| Compound | Symmetry | Case | Theory | Remark | Result | lab value |
|---|---|---|---|---|---|---|
| BaHfV₂O₈ | P-3m1, trigonal | - | HSE06 | - | computed min. direct gap 4.723 eV | - |
| In₄ZrTe₄ | P-1, triclinic | +2% [001] uniaxial strain, lateral dimensions fixed | B3PW91 | - | computed min. direct gap 0.609 eV | - |
| GaB₄As₃PSb | P1, triclinic | pressure: 3 GPa | r2SCAN0 | - | computed min. direct gap 3.195 eV | - |
| TiBi₂RuO₆ | R3, rhombohedral | - | rev-vdW-DF2+U | - | computed min. direct gap 0.667 eV | - |
| Ne | P6₃/mmc, hexagonal | - | r2SCAN+D3(BJ) | - | computed min. direct gap 13.40 eV | Ne (Fm-3m): optical gap 17.36 eV (n=1 exciton in VUV absorption) |
| H₄Hg₂N₂BrCl | Pmm2, orthorhombic | (001)-plane biaxial strain: +2.4% | HSE06 | - | computed min. direct gap 3.567 eV; hole effective mass (harmonic mean over directions) 0.897 m_0; strain-induced change in total energy 3.071 meV/atom; half-trace of the in-plane stress tensor (compression negative) 1.173 GPa | - |
| ScInO₃ | P2/m, monoclinic | in the unit cell of GaInO₃ | DD-RSH-CAM | - | computed min. direct gap 4.641 eV | - |
| CaO₂ | I4/mmm, tetragonal | - | HSE12 | - | computed min. direct gap 5.627 eV | - |
| RbVBr₆ | F-43m, cubic | +4.5% [001] uniaxial strain, lateral dimensions fixed | BLYP | - | computed min. direct gap 0.345 eV | - |
| LiAgPb₂S₃ | Cm, monoclinic | in the unit cell of NaLiPb₂S₃ | WC | - | computed min. direct gap 1.224 eV | - |
| RbNa₂ReO₄ | I-4, tetragonal | - | rMS-RPBEl | - | computed min. direct gap 2.009 eV | - |
| C₈H₆O₄S₂W | P-1, triclinic | pressure: 2 GPa | HSE06+D3 | - | computed min. direct gap 2.388 eV; hole effective mass (harmonic mean over directions) 3.087 m_0 | - |
| PbTe₂ | Pa-3, cubic | - | HSE06 | - | computed min. direct gap 1.144 eV | - |
| modified spinel Mg₂SiO₄ | - | pressure: 5 GPa | HSE06 | - | computed min. direct gap 6.841 eV; median photon energy of the optical transitions 14.97 eV | Mg2SiO4 (Pnma) at ambient pressure: optical gap 8.4 eV (optical absorption and reflectivity) |
| Xe | Im-3m | +2.4% shear strain between [001] and [110] | rVV10 | - | computed min. direct gap 5.679 eV | unstrained Xe (Fm-3m): band gap 9.33 eV (limit of the j=3/2 exciton series) |
| Ca4ZnSe5 | R-3m | - | TASK | - | computed min. direct gap 3.570 eV | - |
| Ca₃Sn₂O₇ | I4/mmm, tetragonal | in the unit cell of Ca₃V₂O₇ | GW (G₀W₀@r2SCAN) | - | computed min. direct gap 7.300 eV | - |
| Cd₄Pb₃S₆Se | R3m, rhombohedral | - | HSE06 | - | computed min. direct gap 1.848 eV | - |
| Sn₄Se₃Te | - | atomically thin sheet | HSEsol | - | computed min. direct gap 0.922 eV; hole effective mass (harmonic mean over directions) 0.079 m_0 | - |
| CdSnSTe | R3m, rhombohedral | in the unit cell of PbSnSTe | HSE06 | - | computed min. direct gap 0.675 eV | - |
| AgZnGaSe₃ | Cm, monoclinic | ε_[010] = +1%, uniaxial | HSE06 | - | computed min. direct gap 1.092 eV; strain-induced change in total energy 0.472 meV/atom; uniaxial stress σ (positive in tension) 0.617 GPa | - |
| SnPtO₄ | Cmmm, orthorhombic | (100)-plane biaxial strain: -1.5% | mBEEF | doubtful: the gap is so narrow that the bands may be crossed or inverted | computed min. direct gap 0.094 eV | - |
| Li₂In₂SiS₆ | Cc, monoclinic | - | PBEsol | - | computed min. direct gap 2.096 eV | band gap 3.61 eV |
| Ba2Cu2Cd2S5 | C2/m | - | HSE06 | - | computed min. direct gap 2.157 eV; Voigt–Reuss–Hill shear modulus 22.23 GPa; Young's modulus (Voigt–Reuss–Hill average) 57.52 GPa; ν_VRH 0.293; longitudinal wave velocity of the polycrystalline aggregate 3.870 km s⁻¹; polycrystalline shear wave velocity 2.092 km s⁻¹ | band gap 2.21 eV (UV-vis diffuse reflectance) |